NaCl-type NaI was studied in hybrid DFT (HSE06), where its calculated direct band gap equals 4.682 eV. When it is measured, the band gap is 5.9 eV (rock salt, mostly low-temperature values).
Within WC, ordered Hf0.5Zr0.5O2 [#65] is found to have a calculated direct band gap of 3.521 eV.
FePS3 [C2/m] was studied in r2SCAN+rVV10 (remark: not the ground state), where its calculated direct band gap equals 0.981 eV.
BaPI [#9] was studied in r2SCAN+D3(BJ), where its calculated direct band gap equals 0.434 eV.
In2S3 [R-3c] was studied in PBE0, where its calculated direct band gap equals 2.072 eV. In the lab, In2S3 (β, tetragonal, spinel type, I41/amd) shows a smallest direct gap of 2.03 eV.
Within HSE06@PBE, CsGeI3 [#11] (using the RbGeI3 cell parameters) is found to have a calculated direct band gap of 3.261 eV. In the lab, unstrained CsGeI3 (R3m) shows a band gap of 1.6 eV.
Ge2Sb2S5 [Cm] was studied in mBJ, where its calculated direct band gap equals 0.733 eV.
Within HSE06@PBE, GePSe3 [#12] is found to have a calculated direct band gap of 1.452 eV.
A sheet of MgBr2 was studied in DFT-PBEsol, where its calculated direct band gap equals 4.832 eV.
ordered Sc0.25In0.75N [#221] was studied in HSE03 (remark: doubtful: the step to a band edge, which was taken from another method's bands, may not hold here), where its calculated direct band gap equals 1.349 eV.
Within revPBE, Ga6PAs5 [#8] ((001)-plane biaxial strain: -1.5%) is found to have a calculated direct band gap of 0.574 eV.
Within HSE06@PBE, ordered Mg0.5Zn0.5O [#156] ((0001)-plane biaxial strain: +2%) is found to have a calculated direct band gap of 3.422 eV. Experimentally, Mg0.5Zn0.5O (alloy, P63mc) has a band gap of 4.5 eV (film).
AlN [F-43m] (+1% biaxial strain in the (111) plane) was studied in DFT-PBE, where its calculated direct band gap equals 3.727 eV. When AlN (F-43m) is measured, the smallest direct gap is 5.93 eV (film, spectroscopic ellipsometry).
the indium telluride InTe [#194] (under uniaxial strain of +0.75% in the [11-20] direction) was studied in PBE+D3(BJ), where its calculated direct band gap equals 0.267 eV. Experiment gives InTe (P63/mmc) a band gap of 2.1 eV (film, 1 layer, scanning tunnelling spectroscopy).
Within DFT-PBE, Na2LiS3 [Amm2] is found to have a calculated direct band gap of 1.651 eV.
Within PBE0@PBE, Li3AlAs2Mo2O14 [P-1] (-1.2% uniaxial strain along [001]) is found to have a calculated direct band gap of 5.460 eV.